With DFT-PBEsol, we obtain for Sr2TaNO3 (Immm) (+1.5% biaxial strain in the (001) plane) a cell volume per atom of 14.8 Å3/atom.
With DFT-PBEsol, we obtain for tetragonal SrLa₂Nb₂O₉ (I4/mmm) an effective mass of electrons of 0.41 m_e.
Calculations on Co7Cu (Fm-3m) with DFT-r2SCAN yield a heat of formation of 0.05 eV/atom.
With DFT-PBEsol, we obtain for BaSrMnSbO6 (F-43m) a magnetization M of 0.40 μ_B/atom.
Calculations on monoclinic Ca₂CdO₃ (C2/m) with DFT-HSE06 yield a calculated band gap of 3.89 eV.
Calculations on tetragonal Sr₄Zr₃O₁₀ (I4/mmm) with DFT-r2SCAN yield a lattice constant a of 4.145 Å, a lattice parameter c of 29.27 Å, a ρ of 5.177 g/cm^3, an average nearest-neighbor distance of 2.211 Å, a minimum first-shell coordination distance d_min of Zr of 2.073 Å and a longest Zr bond length in the first coordination shell of 2.103 Å.
Calculations on cubic MnCuZn₆ (Fm3̄m) with WC (remark: not the ground state) yield a magnetization M of 0.27 μ_B/atom.
Calculations on cubic Ba₂HfMoO₆ (Fm3̄m) with AM05 yield an electronic density of states near the Fermi level (within about 0.2 eV) of 0.443 states/eV per atom.
With DFT-r2SCAN, we obtain for trigonal Cs₆OTe₂ (P3̄m1) (at 0.5 GPa) a cell volume per atom of 41.9 Å3/atom.
With DFT-HSE06, we obtain for monoclinic In₅AlP₆ (Pm) (biaxial ε∥ = +1.5%, (010) plane) a longest In bond length in the first coordination shell of 2.618 Å and a perpendicular strain ε⊥ along the (010) normal of -0.936 %.
Calculations on monoclinic HfTiCo₂B₆ (C2/m) (at 10 GPa) with DFT-HSE06 yield an electronic density of states near the Fermi level (within about 0.4 eV) of 0.125 states/eV per atom.
With SCAN, we obtain for NiO (Cmce) (on the lattice of CuO) a maximum site-projected spin moment of 1.686 Bohr magnetons. Experimentally, unstrained NiO (Fm-3m) has an ordered moment of 1.81 μB (for Ni, neutron diffraction).
With LDA (VWN), we obtain for NaAc2FeSe6 (Fm-3m) a magnetization M of 0.23 μ_B/atom.
With DFT-HSE06, we obtain for trigonal Rb₂SnPbAsBi (P3m1) (P3m1 ordering, 0% unlike pairs) a calculated band gap of 0.48 eV.
With PET-OMAD-S (machine-learned potential), we obtain for hexagonal Ti₅AlC₂ (P6̄m2) a heat of formation of -0.62 eV/atom.
Calculations on tetragonal Ta₅AgIn₄ (P4/mmm) (at 4 GPa) with DFT (LDA) yield an electronic density of states near the Fermi level (within about 0.2 eV) of 0.577 states/eV per atom.
Calculations on trigonal Ta₃NbW₂C₃ (P3m1) with DFT-r2SCAN yield a bulk elastic modulus of 282 GPa.
Calculations on trigonal MgCdZn₄Te₆ (P3m1) with PBEsol+SOC yield a calculated band gap of 0.61 eV.
With DFT-PBEsol, we obtain for tetragonal Mg₂Cu₂BiSb (P4̄m2) (remark: without LO-TO splitting) a top zone-centre optical mode of 230 1/cm.
With DFT-PBEsol, we obtain for monoclinic Pb₆SSeTe₄ (Cm) (under biaxial strain of -3% in the (100) plane, other dimensions fixed) an elastic strain energy of 26.53 meV/atom and a mean in-plane stress σ∥ (positive = tensile) of -4.917 GPa.
Calculations on ErOF (R-3m) (+2% biaxial strain in the (0001) plane) with DFT-PBEsol yield a maximum site-projected spin moment of 2.866 Bohr magnetons, an elastic strain energy of 6.985 meV/atom and a mean in-plane stress σ∥ (positive = tensile) of 4.592 GPa.
Calculations on cubic FeAl (Pm3̄m) with SevenNet-l3i5 (machine-learned potential) yield a cell volume per atom of 11.8 Å3/atom. In the lab, it shows a volume of 12.32 Å³/atom (diffraction).
Calculations on Cd2Zn2Se3Te (C2) (+1% biaxial strain in the (001) plane) with DFT-HSE06 yield a lattice constant a of 13.48 Å, a lattice parameter b of 6.105 Å, a lattice parameter c of 5.992 Å, a ρ of 5.420 g/cm^3, an average nearest-neighbor distance of 2.554 Å and a minimum first-shell coordination distance d_min of Zn of 2.492 Å.
Calculations on trigonal SnSeO (P3₁) (biaxial ε∥ = -0.5%, (0001) plane) with DFT-HSE06 yield a calculated band gap of 2.08 eV.
Calculations on trigonal GaAl₅P₅As (P3m1) (biaxial ε∥ = -2.4%, (0001) plane) with MS2 yield a harmonic average of the effective mass of holes over crystal directions of 0.408 m_e.
Calculations on Cr2TaNbC4 (Imma) (Imma order with 62% unlike pairs) with DFT-HSE06 (remark: not the ground state; doubtful: it includes the strain energy of another functional's geometry) yield a heat of formation of -0.24 eV/atom.
With DFT-HSE06, we obtain for orthorhombic InBiO₄ (Cmcm) (in the unit cell of InVO₄) a calculated band gap of 1.67 eV.
With DFT-r2SCAN, we obtain for R-Nb2O5 (C2/m) (+1.5% biaxial strain in the (100) plane) a calculated min. direct gap of 3.430 eV. In experiments on unstrained Nb2O5 (orthorhombic, Pbam), the band gap is 3.5 eV.
With r2SCAN+D3(BJ)-ATM, we obtain for RbV2S2O (P4/mmm) a calculated band gap of 0.00 eV.
With PET-OMAD-S (machine-learned potential), we obtain for orthorhombic Nb₂PtPd₃ (Pmm2) a wavenumber of the lowest-lying optical phonon at the Brillouin zone centre (negative if imaginary) of 73.92 1/cm.
Calculations on Pb8S5SeTe2 (P2/m) (+4.5% uniaxial strain along [001]) with DFT-PBEsol yield a calculated band gap of 0.00 eV.
With TPSS, we obtain for AlB2-type HfB2 (P6/mmm) an electronic density of states near the Fermi level (within about 0.2 eV) of 0.102 states/eV per atom.